compound & symmetry & system & theory & remark & result & expt. \\
\hline
W₇Co & C2/m, No. 12 & - & r2SCAN+rVV10 & not the ground state & theoretical bandgap energy 0.00 eV & - \\
CoZnSiO₄ & Imma, No. 74 & (100) in-plane biaxial strain of +1% & PET-OMat-S (machine-learned potential) & - & cell volume per atom 10.3 Å^3/atom & - \\
In₅PSb₄ & R3m, No. 160 & -2.25% axial strain along [0001] at fixed cross-section & DFT-PBE & - & ⟨d_NN⟩ 2.761 Å; distance from phosphorus to the closest atom in its first coordination shell 2.564 Å; longest P bond length in the first coordination shell 2.730 Å & - \\
TiMoGe₂Si₂ & C2, No. 5 & - & PET-OMAD-S (machine-learned potential) & - & cell volume per atom 14.3 Å^3/atom & - \\
Ca₂FeMoAs₄ & P-4m2, No. 115 & pressurized to 6 GPa & DFT-PBE & - & cell volume per atom 18.8 Å^3/atom & - \\
GaAl2N3 & P3m1 & P3m1 order with 33% unlike pairs & DFT (LDA) & - & cell volume per atom 10.6 Å^3/atom & - \\
Mg₈S₇Se & P3m1, No. 156 & -1% strain applied along the [0001] axis & HSE06@PBE & - & theoretical bandgap energy 3.79 eV & - \\
Hf₂SnGeO₈ & Cmm2, No. 35 & - & MACE-MPA-0 (machine-learned potential) & - & K_0 191 GPa & - \\
NaLaZr₂O₆ & Fm-3m, No. 225 & - & DFT-r2SCAN & - & cell volume per atom 14.0 Å^3/atom & - \\
Ni & Fd-3m, No. 227 & - & DFT-r2SCAN & doubtful & cell volume per atom 11.2 Å^3/atom & Ni (Fm-3m): volume 10.94 Å³/atom (diffraction) \\
MgCdZn₂S₄ & P3m1, No. 156 & -1.5% strain applied along the [11-20] axis & DFT-PBE & - & cell volume per atom 22.2 Å^3/atom & - \\
PdNiGeSi & Pm, No. 6 & - & PET-OMat-S (machine-learned potential) & - & lowest optical-branch frequency at the BZ center (negative for an imaginary mode) 104.0 cm^-1 & - \\